DFT results

As2SSe2 in R-3m | TM | average electron effective mass 0.15 m0
Ge2Ni4Si2Ti3 in Immm, +2% biaxial strain in the (001) plane | SevenNet-0 (machine-learned potential) | strain energy per atom 8.764 meV per atom | mean in-plane stress (negative in compression) 5.245 GPa
AlCu2Eu in R-3m | DFT (r2SCAN) | elastic stiffness constant C12 50.87 GPa | elastic stiffness constant C13 25.13 GPa | elastic stiffness constant C33 77.33 GPa | elastic stiffness constant C44 17.41 GPa | highest spin magnetic moment among all atomic sites 6.849 μB | Hill-averaged Poisson ratio 0.279
Mn2RhSe4 in C2/m, spins up-up-down | hybrid DFT (HSE06) | calculated VBM–CBM gap 0.0 eV
F2MoOTl in P4/mmm | MS0 (remark: doubtful: it includes the strain energy of another functional's geometry) | E_f -1.6 eV atom⁻¹
Co3FeMnNi3 in Cccm | hybrid DFT (HSE06) (remark: doubtful: it includes the strain energy of another functional's geometry) | E_f -0.1 eV atom⁻¹
La2NiCuSi4 in Amm2, +1.2% biaxial strain in the (001) plane | PBEsol+DMFT | maximum PM-phase persistent d-shell moment 0.024 μB | largest equal-time local magnetic moment of any d shell 0.984 μB | m*/m_band 1.046
OSc2Y2 in P4/mmm, at 2 GPa | r2SCAN-L | calculated VBM–CBM gap 0.0 eV
C6HF5O in Cc, -2% uniaxial strain along [100] | PET-OMat-S+D3(BJ) (machine-learned potential) | strain energy per atom 0.121 meV per atom | axial stress under uniaxial loading (tensile positive) -0.173 GPa
BaCaPd2Si2 in P4mm | MACE-MPA-0 (machine-learned potential) (remark: without LO-TO splitting) | highest Γ-point phonon frequency 248 cm-1
Sc2AuIn in P4/mmm | hybrid DFT (HSE06) | E_f -0.7 eV atom⁻¹
D019 Co3Mo, -1% uniaxial strain along [1-100] | DFT (PBEsol) | average transverse strain 0.271 %
BrCu2Ga4IS6 in P1, at 6 GPa | hybrid DFT (HSE06) | calculated VBM–CBM gap 2.4 eV
Au3HfNaTe4 in P-43m, +1.2% biaxial strain in the (001) plane | TPSS | calculated VBM–CBM gap 0.6 eV
arsenic monosulfide (AsS) in C2/c | rev-vdW-DF2 | d_min(As–any atom) 2.271 Å
Al2CNb6 in I4/mmm | DFT (r2SCAN) (remark: doubtful: it includes the strain energy of another functional's geometry) | E_f -0.3 eV atom⁻¹
BaCrNbO6Sr in F-43m, spins alternating (001) planes | DFT (r2SCAN) | cell volume per atom 13 Å^3/atom
lanthanum yttrium oxide (LaYO3) in Imma, +1% biaxial strain in the (100) plane | hybrid DFT (HSE06) | average electron effective mass 0.64 m0
Br2Cl4CsRb in R-3m | MS0 (remark: doubtful) | hole eff. mass (directional harmonic avg.) 2.629 m0
GeNiZr in Pnma, +3% uniaxial strain along [100], other dimensions held | PET-OMAD-S (machine-learned potential) | strain energy per atom 9.674 meV per atom | axial stress under uniaxial loading (tensile positive) 6.655 GPa
FePt2Zn in P4/mmm, -1.2% biaxial strain in the (001) plane | PBEsol+SOC | calculated VBM–CBM gap 0.0 eV
Al3Lu9O2S in P-3m1 | DFT (r2SCAN) | theoretical density 9.176 g cm⁻³ | average nearest-neighbor distance 2.510 Å | unit-cell parameter a 6.648 Å | length of lattice vector c 8.130 Å | avg. NN distance at the Lu site (2 neighbors) 2.351 Å
LuNaSe2 in R-3m | HSEsol | calculated lowest direct band-gap energy E_dir 3.845 eV
Ag4Li in Immm | DFT (PBEsol) | E_f -0.1 eV atom⁻¹
LaRuSbO6 in P312 | optPBE-vdW (remark: without LO-TO splitting) | highest Γ-point phonon frequency 645 cm-1
cesium lead iodide (CsPbI3) in Cmcm | DFT (r2SCAN) | cell volume per atom 47 Å^3/atom; vs measured: CsPbI3 (Pnma): volume 47.46 Å³/atom (295 K, diffraction)
AgBi2F8 in C2/m | DFT-LDA | average DOS within approximately ±0.4 eV of the Fermi level 0.376 states/eV per atom
Fe2Ni4PdPt in Pmm2 | rMS-RPBEl | average DOS within approximately ±0.2 eV of the Fermi level 0.661 states/eV per atom | spin polarisation in the vicinity of the Fermi level -54.62 % | highest spin magnetic moment among all atomic sites 3.227 μB
AlAs3Ga2 in I-4m2, +2.4% biaxial strain in the (001) plane, other dimensions held | GW (G0W0 from PBE) | calculated VBM–CBM gap 1.2 eV
manganese tetraboride (MnB4) in Immm, +4.5% shear strain between [001] and [100] | DFT (r2SCAN) | magnetization M 0.1 μB/atom
Dy4Se3Si in I4/mmm | PET-OMat-S (machine-learned potential) | frequency of the lowest Γ-point optical mode (negative values denote imaginary frequencies) 64.40 cm-1
Na4CdAs2 in R-3m, -1.2% biaxial strain in the (0001) plane | DD-RSH-CAM | calculated VBM–CBM gap 1.4 eV